DFT results

monoclinic W₃Ge₂Si₄ in C2/m | MACE-MPA-0 (machine-learned potential) | cell volume per atom: 14.1 Å³ per atom
hexagonal LaCl₃ | DFT-PBE | cell volume per atom: 27.3 Å³ per atom
monoclinic Rh₃Co₄Ru₅ in C2 | DFT-PBEsol | cell volume per atom: 12.4 Å³ per atom
Sr4Sn2BiSbP4 in I4mm | r2SCAN+SOC | cell volume per atom: 29.3 Å³ per atom
β-FeB in Pnma | PET-OMat-S (machine-learned potential) | cell volume per atom: 8.0 Å³ per atom; vs observed: volume 8.23 Å³/atom (300 K, diffraction)
rutile VO₂ | MACE-MPA-0 (machine-learned potential) (remark: doubtful: it relaxed to a cell whose proportions differ from the given one's by over 8%) | cell volume per atom: 10.3 Å³ per atom; vs observed: volume 9.77 Å³/atom (diffraction)
KCO2 in Pbam | DFT-PBE | cell volume per atom: 15.0 Å³ per atom; vs observed: volume 14.35 Å³/atom (diffraction)
tetragonal ordered Sn₀.₅Si₀.₅O₂ in P4̄2₁m | DFT-PBE | cell volume per atom: 10.2 Å³ per atom
HfSnSe4 in C2 | DFT-PBEsol | cell volume per atom: 30.2 Å³ per atom
cuprostibite (Cu₂Sb) | DFT-PBEsol | cell volume per atom: 15.8 Å³ per atom; vs observed: volume 16.28 Å³/atom (diffraction)
hexagonal BP in P6₃/mmc | rev-vdW-DF2 | cell volume per atom: 15.9 Å³ per atom; vs observed: BP (F-43m): volume 11.77 Å³/atom (diffraction)
tetragonal Sr₂TiSnO₆ in P4/mmm | LDA+U | cell volume per atom: 12.5 Å³ per atom